Within DFT-r2SCAN, a (10-11) slab of LuMn<sub>6</sub>Sn<sub>6</sub> (No. 191) is found to have an E<sub>surf</sub> of 0.94 J m⁻².
HfSnO<sub>4</sub> (No. 65) was studied in DFT-r2SCAN, where its highest Γ-point phonon frequency without LO–TO splitting equals 778 cm⁻¹, its dominant Raman peak position (120–400 cm⁻¹ window) equals 128 cm⁻¹, its absolute Raman efficiency of the dominant line in the 120–400 cm⁻¹ window equals 1.4 10⁻⁹ per cm and steradian, its integrated intensity of the strongest Raman peak between 120 and 400 cm⁻¹ relative to the whole spectrum equals 1 % and its combined scattering efficiency of all Raman peaks from 120 to 400 cm⁻¹ (longitudinal optical phonons omitted) equals 1.9 10⁻⁹ per cm and steradian.
Within AMSET without the carriers' screening of phonons (r2SCAN's bands fitted to HSE06's, with spin-orbit coupling), Mg<sub>2</sub>SnGeN<sub>4</sub> (No. 7) (temperature: 900, bands: hse06, carriers: electrons, doping: 19) is found to have a Seebeck coefficient calculated with AMSET at 900 K and an electron concentration of 10¹⁹ cm⁻³ of -240 uV/K, a maximum n-type power factor at 900 K (AMSET) of 4.6 μW/(cm K²), a maximum n-type power factor along the best axis at 900 K (AMSET) of 4.7 μW/(cm K²), an AMSET n-type PF_best/PF_worst at 900 K and the optimal doping for the best axis of 1.0 and a peak n-type ZT at 900 K with an assumed lattice thermal conductivity of 0.31.
Within DFT-r2SCAN, LaFeRhSi<sub>2</sub> (No. 129) is found to have a calculated density of 6.77 g/cm³, an energy relative to the most stable decomposition products of 17 meV atom⁻¹, a cohesive energy per atom of 5.49 eV per atom and a N(E<sub>F</sub>) of 0.39 per eV per atom.
CoPdSb<sub>2</sub> (No. 164) was studied in r2SCAN+rVV10, where its calculated density equals 9.29 g/cm³, its energy relative to the most stable decomposition products equals 32 meV atom⁻¹, its cohesive energy per atom equals 3.99 eV per atom and its N(E<sub>F</sub>) equals 0.47 per eV per atom.
In3AlO6 (Ia-3) was studied in DFT-r2SCAN, where its calculated density equals 6.51 g/cm³, its energy relative to the most stable decomposition products equals 69 meV atom⁻¹ and its cohesive energy per atom equals 4.93 eV per atom.
The (02-21) surface of Ni2ZnSi2 (P-3m1) (no spin) was studied in DFT-r2SCAN, where its work function Φ equals 4.68 eV.
A (11-1) slab of Fe<sub>2</sub>O<sub>2</sub>(TeO<sub>3</sub>) (No. 14) was studied in r2SCAN+U, where its E<sub>surf</sub> equals 0.76 J m⁻².
Within r2SCANh, of the electrons alone, at long wavelengths, double perovskite Sr<sub>2</sub>CaTeO<sub>6</sub> is found to have a n<sub>max</sub> − n<sub>min</sub> of 0.009 and an index of refraction (n) of 1.821.
Within DFT-HSE06, Hg<sub>3</sub>BeS<sub>4</sub> (No. 121) is found to have a theoretical minimum vertical gap between the valence and conduction bands of 1.38 eV.
Within r2SCAN+rVV10, Cu2MgSiTe4 (I-42m, tetragonal) is found to have a dn_avg/dP of -7.65 10⁻³ per GPa, a max. stress optical coefficient (SOC) of 57.5 per TPa, a maximum M<sub>2</sub> (longitudinal acoustic mode) of 44.77 10⁻¹⁵ s³/kg and a Brillouin figure (n⁷p²/ρv)_max of 92.5 10⁻⁹ m² s/kg.
ThAl<sub>4</sub>C<sub>4</sub> (No. 87) was studied in DFT-r2SCAN, where its formation energy from the elements equals -0.33 eV per atom.
Within DFT-r2SCAN, a (121) slab of Pb<sub>3</sub>SiO<sub>8</sub> (No. 71) is found to have an E<sub>surf</sub> of 0.64 J m⁻².
Within DFT-r2SCAN, Ti<sub>4</sub>NiBi<sub>2</sub> (No. 140) is found to have a calculated density of 8.16 g/cm³, an energy relative to the most stable decomposition products of -45 meV atom⁻¹, a cohesive energy per atom of 4.33 eV per atom and a N(E<sub>F</sub>) of 0.41 per eV per atom.
Within r2SCAN+rVV10, kyawthuite (BiSbO<sub>4</sub>) is found to have a mean atomic volume of 12.9 A^3/atom. In the lab, it shows a volume of 12.86 Å³/atom (293 K, diffraction).
Within DFT-r2SCAN, the (1-12) surface of La4Bi2O9 (P1) is found to have an E<sub>surf</sub> of 0.55 J m⁻².